Simulation summary

crystal	space group	system	theory	result	measured
Na1 P3 Rh5	Cmcm	-	r2SCAN	calculated band gap 0.0 eV	-
O2 Pb1	I4/m	-	r2SCAN	heat of formation -0.9 eV per atom	O2 Pb1 (P42/mnm): formation enthalpy -66.1 kcal/mol, or -0.955 eV/atom (298 K)
Hg2 Mo2 O7	P1̄	-	HSE06	calculated band gap 2.8 eV	-
Rh2 Sb1	Pnma	-	r2SCAN	V/N 16 Å3/atom	volume 15.89 Å³/atom (diffraction)
Ti2O3	Immm	-	HSE06	heat of formation -3.1 eV per atom	Ti2O3 (β, R-3c): formation enthalpy -1520.9 kJ/mol (298 K)
Pd1 Sn2 (203) surface	P4/mbm	-	r2SCAN	surface energy per unit area 0.7 J m⁻²	-
CuAl2SCl5	Pmna	-	r2SCAN	V/N 28 Å3/atom	-
Hg2ScIn3Sn2S12	Imm2	(110) surface	r²SCAN+rVV10	surface energy per unit area 0.5 J m⁻²	-
Ba4 O5 Zn1	Imm2	-	HSE06	calculated Eg (direct) 2.83 eV	-
Al1 In1 O2	R3̄m	-	r2SCAN	total magnetic moment per atom 0.0 Bohr magnetons per atom	-
Au1 Mg6 Rh5	Cmmm	-	r2SCAN	rigidity modulus 61 GPa; modulus of elasticity in tension 157 GPa	-
Au1 Cs1 In3 Tl1	P4/nmm	-	r²SCAN+rVV10	bulk modulus B0 24 GPa	-